GW (G0W0 from r2SCAN) run on Mg2Pb3SSe4 [R3m] finished: calculated band gap = 1.4 eV
r²SCAN run on K₂LaReN₄ [I4̄] finished: mean electron mass = 0.96 m_e
HSE06 run on Au₂Ge [Fm3̄m] finished: density of states within about 0.2 eV of the Fermi level = 0.330 states/eV per atom, mean Fermi velocity = 12.40 10⁵ m/s
r²SCAN run on SrCu₂GeSb₂ [P3̄m1], (0001) in-plane biaxial strain of +2% finished: volume = 23 Å³/atom
TPSS run on Mg₂ZnAl [P6₃/mmc] finished: density of states within about 0.2 eV of the Fermi level = 0.327 states/eV per atom
PBEsol run on Ta₄IrCu₃ [Pmmm], [010] axis strained uniaxially by +0.75% finished: calculated band gap = 0.0 eV
HSE06+D3 run on germanium disulphide [P2₁/c], using the SiS₂ cell parameters finished: calculated smallest direct gap = 3.755 eV, hole mass (harmonic mean over directions) = 0.740 m_e
PBEsol+DMFT run on Nb2Ga3 [P-1] finished: largest lasting moment of a d shell in the paramagnet = 0.089 μB, largest instantaneous moment of a d shell = 1.726 μB, mass enhancement of the quasiparticles = 1.082
PBEsol run on AgCoRhF6 [P312] finished: largest spin moment on one atom = 2.599 μB, median energy of the optical transitions = 5.216 eV
HSE06 run on Sr₃SiO [Imma], (100) in-plane biaxial strain of -0.5% finished: volume = 25 Å³/atom; vs experiment: unstrained Sr3SiO (Pnma): volume 25.54 Å³/atom (diffraction)
optPBE-vdW run on ZnRuPd₆ [P4/mmm] finished: density of states within about 0.2 eV of the Fermi level = 1.121 states/eV per atom, spin polarisation near the Fermi level = 7.47 %, largest spin moment on one atom = 1.696 μB
v2-sregTM run on Mo₇RhNi₂ [P3m1], using the Ru₇RhNi₂ cell parameters finished: density of states within about 0.2 eV of the Fermi level = 0.936 states/eV per atom
HSE06 run on Al2NP [R3m], at 8 GPa finished: calculated smallest direct gap = 0.344 eV
HSE06 run on copper(II) hexafluorozirconate [P3̄] finished: net moment = 0.1 μB/atom
r²SCAN run on ScMn₂Al₅ [I4/mmm] finished: lattice constant a = 3.975 Å, lattice constant c = 15.64 Å, density = 3.894 g/cm³, mean distance to the nearest neighbour = 2.639 Å, shortest distance from Al to its first shell of neighbours = 2.582 Å, longest distance from Al to its first shell of neighbours = 2.924 Å
AM05 run on In₂Sb₄O₈BrCl [I4/mmm] finished: calculated smallest direct gap = 1.520 eV